MoNb2CN2 [P3m1]
functional: DFT (r2SCAN)
energy of formation: -0.73 eV per atom

orthorhombic perovskite barium titanium oxide, +2.4% (100) biaxial strain
functional: DFT-PBE
remark: without LO-TO splitting
top optical phonon: 590 cm⁻¹
experimental value: unstrained BaTiO3 (Amm2): highest zone-centre phonon = 532 cm⁻¹ (Raman scattering)